compound & space group & system & measured & theory & remark & result \\
\hline
monoclinic Zn4SbB3O10 & Cm & - & - & PBE+D4 & doubtful: it includes the strain energy of another functional's geometry & heat of formation -1.82 eV atom⁻¹ \\
NbWCr2N2 & P4mm & - & - & PET-OMat-S (machine-learned potential) & - & volume per atom 11.0 Å^3/atom \\
HfTiN2 & P-6m2 & - & - & RPBE & - & electronic density of states near the Fermi level (within about 0.2 eV) 0.260 states/eV per atom \\
ZnGeN2 & P3m1 & +2.4% biaxial strain in the (10-10) plane & unstrained ZnGeN2 (Pna21): volume 11.40 Å³/atom (diffraction) & PET-OMAD-S+D3(BJ) (machine-learned potential) & - & volume per atom 11.6 Å^3/atom \\
orthorhombic LaSb2 & Cmce & -1.2% biaxial strain in the (001) plane & - & GGA-PBEsol & doubtful & electronic density of states near the Fermi level (within about 0.4 eV) 0.371 states/eV per atom; E_strain 2.706 meV atom⁻¹ \\
HfVO4 & Cmmm & +3% biaxial strain in the (001) plane, other dimensions held & - & GGA-PBEsol & doubtful & E_strain 26.50 meV atom⁻¹ \\
tetragonal NiCuAl2 & P4/mmm & - & - & MACE-MPA-0 (machine-learned potential) & - & single-crystal elastic constant C44 92.77 GPa; ν_VRH 0.345; longitudinal acoustic velocity (polycrystalline average) 6.061 km s⁻¹; transverse sound velocity vt of the polycrystalline aggregate 2.946 km s⁻¹; Debye temperature ΘD from the average sound velocity 424.8 K \\
6H-SiC & P63mc & +1.2% biaxial strain in the (11-20) plane & unstrained SiC (6-layer polytype, P63mc): volume 10.36 Å³/atom (diffraction) & Tersoff (force field) & - & volume per atom 10.6 Å^3/atom \\
ZrSn2S6 & - & ultrathin sheet, -1% biaxial strain in its plane & - & HSE06@PBE & - & computed E_gap 1.85 eV \\
monoclinic NiP2 & - & +0.8% biaxial strain in the (100) plane & - & GGA-PBEsol & - & frequency of the lowest Γ-point optical mode (negative values denote imaginary frequencies) 100.5 cm^-1 \\
Ga2AlPAs2 & I-4m2 & - & - & PET-MAD-S 1.6 (machine-learned potential) & without LO-TO splitting & top zone-centre optical mode 387 cm^-1 \\
ThCr2Si2-type LuIr2Si2 & - & - & - & GGA-PBEsol & - & electronic density of states near the Fermi level (within about 0.2 eV) 0.326 states/eV per atom; Drude plasma energy ħω_p averaged over directions 4.554 eV; Drude plasma frequency for light polarized in the basal plane 3.970 eV; bare c-axis plasma frequency ωp,c 5.540 eV; (ρλ)_avg over directions 15.86 10⁻¹⁶ Ω m²; product of resistivity and electron mean free path in the ab plane 19.94 10⁻¹⁶ Ω m² \\
monoclinic Si2GeO6 & C2 & - & - & GGA-PBE & - & volume per atom 13.7 Å^3/atom \\
monoclinic MgAlSe2I & P2/m & - & - & PBE+D3(BJ) & - & heat of formation -0.72 eV atom⁻¹ \\
TiSiTe2 & Pmm2 & at 3 GPa & - & rev-vdW-DF2 & - & volume per atom 23.3 Å^3/atom \\
cubic Ca3SbN & Pm-3m & +2% uniaxial strain along [110] & - & GGA-PBEsol & - & computed E_gap 0.30 eV \\